Simulation summary

Calculations on Sc3Cu3SeS5 [P31m] with hybrid DFT (HSE06) yield a formation enthalpy of -1.5 eV per atom. Calculations on La3RhPt2In3 [P-62m, hexagonal] with DFT (r2SCAN) yield a formation enthalpy of -1.0 eV per atom. Calculations on TiVCoAl [F-43m, cubic] with r2SCAN+rVV10 yield a formation enthalpy of -0.4 eV per atom. Calculations on BiSbIn6S12 [Pm, monoclinic] with DFT (PBEsol) yield a formation enthalpy of -0.5 eV per atom. With DFT (r2SCAN), we obtain for Cr2HfZrN4 [R3m, rhombohedral] (remark: doubtful: it includes the strain energy of another functional's geometry) a formation enthalpy of -1.3 eV per atom. With DFT (r2SCAN), we obtain for Mg3ZrTa2Zn3Sn3 [P-1, triclinic] a formation enthalpy of 0.0 eV per atom. Calculations on TmPt3 [Pm-3m, cubic] with DFT (r2SCAN) yield a formation enthalpy of -0.9 eV per atom. In the lab, it shows a formation enthalpy of -364.4 kJ/mol (powder, direct synthesis calorimetry). With OFR2, we obtain for SrIr4Ga2Ge4 [I-42m, tetragonal] (remark: doubtful: it includes the strain energy of another functional's geometry) a formation enthalpy of -0.5 eV per atom. With PBEsol+D3(BJ), we obtain for Si2S3Se [Cm, monoclinic] (remark: doubtful: it relaxed to a cell whose proportions differ from the given one's by over 8%) a formation enthalpy of -0.7 eV per atom. Calculations on K2Li2RhO4 [C2/m, monoclinic] with optB86b-vdW (remark: doubtful: it includes the strain energy of another functional's geometry) yield a formation enthalpy of -1.6 eV per atom. Calculations on Mg6Pt2Ag [P-3m1] with WC (remark: doubtful: it includes the strain energy of another functional's geometry) yield a formation enthalpy of -0.5 eV per atom. With DFT (r2SCAN), we obtain for Nb6Mo6Pb2SiGe [R3, rhombohedral] a formation enthalpy of -0.1 eV per atom. Calculations on K3ScH4F2 [P-1] with DFT (r2SCAN) yield a formation enthalpy of -1.4 eV per atom. With MACE-MPA-0 (machine-learned potential), we obtain for Mo3IrPt2 [P2/m] a formation enthalpy of -0.3 eV per atom. With DFT (PBEsol), we obtain for NbBC [P-6m2, hexagonal] a formation enthalpy of -0.3 eV per atom. With DFT (r2SCAN), we obtain for Ca3PClIBr [Pmmm, orthorhombic] a formation enthalpy of -2.0 eV per atom. Calculations on SbGaTe3 [P21/m, monoclinic] with DFT (r2SCAN) (remark: doubtful: it includes the strain energy of another functional's geometry) yield a formation enthalpy of -0.2 eV per atom. Calculations on Cs2CaI4 [I4/mmm, tetragonal] with hybrid DFT (HSE06) yield a formation enthalpy of -1.8 eV per atom. With hybrid DFT (HSE06), we obtain for Ra2Si [Fm-3m] (remark: doubtful: it includes the strain energy of another functional's geometry) a formation enthalpy of -0.2 eV per atom. With DFT (PBEsol), we obtain for UPS [P4/nmm, tetragonal] a formation enthalpy of -1.2 eV per atom. Calculations on SrPdRuGe2 [I-4m2, tetragonal] with DFT (r2SCAN) yield a formation enthalpy of -0.7 eV per atom. With hybrid DFT (HSE06), we obtain for YSc2Cu [Cmcm, orthorhombic] (remark: doubtful: it includes the strain energy of another functional's geometry) a formation enthalpy of -0.1 eV per atom. Calculations on RbKSc2As2O [I4mm, tetragonal] with r2SCAN+D3(BJ)-ATM (remark: doubtful: it includes the strain energy of another functional's geometry) yield a formation enthalpy of -1.7 eV per atom. Calculations on YSc2N3 [P21/m, monoclinic] with DFT (PBEsol) yield a formation enthalpy of -1.9 eV per atom. Calculations on Fe6AlSi5 [Immm, orthorhombic] with DFT (r2SCAN) (remark: doubtful: it includes the strain energy of another functional's geometry) yield a formation enthalpy of -0.3 eV per atom. With OFR2, we obtain for Ca3Mg4 [I4/mmm, tetragonal] (remark: doubtful: it includes the strain energy of another functional's geometry) a formation enthalpy of 0.0 eV per atom. With PET-OMAD-S (machine-learned potential), we obtain for CuPtSb [F-43m, cubic] a formation enthalpy of -0.2 eV per atom. With DFT (r2SCAN), we obtain for Cr8Rh [I4/mmm, tetragonal] (remark: doubtful: a missing or small moment may come from starting with too little spin, or none) a formation enthalpy of 0.3 eV per atom. Calculations on BiSO3F [P21/m, monoclinic] with DFT-LDA (remark: doubtful: it includes the strain energy of another functional's geometry) yield a formation enthalpy of -1.8 eV per atom. Calculations on CoNiGe [P-62m] with hybrid DFT (HSE06) (remark: doubtful: it includes the strain energy of another functional's geometry) yield a formation enthalpy of 0.1 eV per atom. Calculations on Cs2Tl3I4Br [C2/m, monoclinic] with DFT (PBEsol) yield a formation enthalpy of -1.1 eV per atom. Calculations on HfTiTa2Se8 [P-1] with MACE-MPA-0 (machine-learned potential) (remark: doubtful: it includes the strain energy of another functional's geometry) yield a formation enthalpy of -1.0 eV per atom.